DFT results

Within PBE, the (001) surface of stishovite (SiO2) (P42/mnm) (12.1 Å film) is found to have an electron affinity of 4.26 eV. As measured, SiO2 (phase not stated) has an electron affinity of 0.9 eV. A nanosheet of MoWS₃Se (Cm) (2 layers) was studied in PBE+D3(BJ) (remark: doubtful), where its electron affinity equals 4.51 eV. Within PBEsol, P incorporated on the Te sublattice (next to 4 Mg) in HgCdMgTe₃ (P3m1) (1 in 24) is found to have a lattice constant a of 4.558 Å, a lattice constant c of 22.35 Å, a mean distance from the doped site to its 4 nearest neighbours of 2.468 Å and a change in volume per atom of -1.536 %. Ni₂SiGe (Pmc2₁) was studied in rev-vdW-DF2, where its density of states within about 0.2 eV of the Fermi level equals 0.256 states/eV per atom. Within PBEsol, the (100) surface of InSc₄N₅ (C2/m) (4.6 Å film) is found to have a work function of 3.66 eV. Within HSE06@PBE, ZrGeTe₄ (Cmc2₁) is found to have a calculated band gap of 0.92 eV. When it is measured, the optical gap is 0.5 eV (roughly, an indirect gap, at room temperature, from a Tauc plot, on bulk flakes). Within PBEsol, a neutral C interstitial in RhB (P63/mmc) (32-atom cell) is found to have a largest shift of a host atom of 0.319 Å. Within PBEsol, MnP-type PdGe is found to have a formation energy of -0.51 eV/atom. Within optB88-vdW, Al substituting for W (next to 3 S and 3 Se) in NbW2S4Se2 (Cm) (16.7% Al) (remark: doubtful: the average over energy may be far from the value at the Fermi level itself, and can even change the other way) is found to have a density of states within about 0.4 eV of the Fermi level of 0.344 states/eV per atom. Within r²SCAN+D3(BJ)-ATM, a nanosheet of Pt₃S₂Se₄ (C2/m) (1 layer) is found to have an ionization energy of 6.17 eV. Within PBE, Al incorporated on the Co sublattice in PtCoSi₄ (R3̄m) (1 in 4) is found to have a substitution energy of 3.19 eV. Within LDA, As incorporated on the Te sublattice in NaCl-type SrTe (1 in 16) (remark: doubtful: it includes the strain energy of another functional's geometry) is found to have a substitution energy of 2.21 eV. A slab cut parallel to the (111) plane of Ga₆MnLa₂ (about 10 Å thick (on the ordered crystal's own axes)) was studied in PBE, where its work function equals 3.85 eV. The (010) surface of TiCu₂MgO₄ (C2/m) (4.6 Å film) was studied in MACE-MPA-0 (machine-learned potential), where its surface energy equals 1.07 J/m2. Cr₃InO₄Cl₄ (Pmm2) was studied in LDA+U (remark: doubtful), where its mean electron effective mass equals 1.43 m_e. Within MACE-MPA-0 (machine-learned potential), MoHfCN (P3m1) is found to have a formation energy of -0.58 eV/atom. Within PBE+D3(BJ), a nanosheet of TaZrHf₂Se₈ (C2/m) (2 layers) is found to have a mean distance to the nearest neighbour of 2.637 Å, a height between the outermost atoms of 9.385 Å and a mean spacing of the layers of 6.096 Å. A neutral missing Si atom in Y₂GeSiO₇ (Cm) (55-atom cell) was studied in r²SCAN+D3(BJ), where its net spin moment of the cell equals 4 μB and its largest spin moment on one atom equals 1.091 μB. Cd₂Hg₂Se₂TeS (Cmm2) was studied in MACE-MPA-0+D3(BJ) (machine-learned potential), where its energy of mixing from HgCdSeTe and HgCdSeS in the Pmm2 structure equals 8.590 meV/atom. The (112̄0) surface of NiAs-type CrSb (P6₃/mmc) (5.9 Å film) was studied in PBEsol, where its net magnetic moment equals 1.49 μB/atom. Within PBE, neutral antisite Sb on the As sublattice in In₄PAsSb₂ (P3m1) (under -0.75% of biaxial strain in the (0001) plane (on the ordered crystal's own axes), 32-atom cell, from the pure elements) (remark: doubtful: it includes the strain energy of another functional's geometry) is found to have a formation energy of 0.51 eV. Within PBEsol, Bi incorporated on the As sublattice (next to 1 Al and 3 Ga) in AlGa₂As₃ (Imm2) (under +0.75% of biaxial strain in the (001) plane, 1 in 15) (remark: doubtful) is found to have a lattice constant c of 5.696 Å. Fe₂BaS₃ (Cmcm) was studied in r2SCAN (remark: doubtful: it includes the strain energy of another functional's geometry), where its formation energy equals -0.97 eV/atom. Within MACE-MPA-0+D3(BJ) (machine-learned potential), SnSiC₂ (P6₃mc) is found to have a volume of 13.2 Å³/atom. The neutral Zn self-interstitial in ZnCdMgO₃ (Cm) (36-atom cell, from the pure elements) was studied in PBE (remark: doubtful: it includes the strain energy of another functional's geometry), where its formation energy equals 3.17 eV. HfSi₂N₄ (Cc) was studied in PBEsol (remark: doubtful: it includes the strain energy of another functional's geometry), where its formation energy equals -1.27 eV/atom. Within PBE, Sb incorporated on the Si sublattice (next to 4 Si) in Si₅Ge₃ (P4̄3m) (1 in 40) is found to have a lattice constant a of 5.580 Å, a mean distance from the doped site to its 4 nearest neighbours of 2.593 Å and a change in volume per atom of 0.783 %. Within PBE, HgPdMgLi (F4̄3m) is found to have a bulk modulus of 72 GPa. beta-GaSe (P6₃/mmc) was studied in PBE+D3(BJ), where its lattice constant a equals 3.779 Å and its lattice constant c equals 15.99 Å. In the lab, it shows a = 3.742 Å (β (GaS type), β assignment uncertain). Within HSE06@PBE, a sheet of Mo2S3Se (C2/m) (1 layer) (remark: doubtful) is found to have an ionization energy of 5.65 eV. The (010) surface of brookite TiO2 (Pbca) (9.3 Å film) was studied in PBEsol (remark: doubtful: it includes the strain energy of another functional's geometry), where its surface energy equals 0.93 J/m2. In the lab, TiO2 (brookite, Pbca) shows a mean surface energy of 1 J/m² (calorimetry). Within MACE-MPA-0 (machine-learned potential), As incorporated on the Ge sublattice in Pt₂Ti₂GeSi (P4̄m2) (1 in 4) is found to have a substitution energy of 0.47 eV.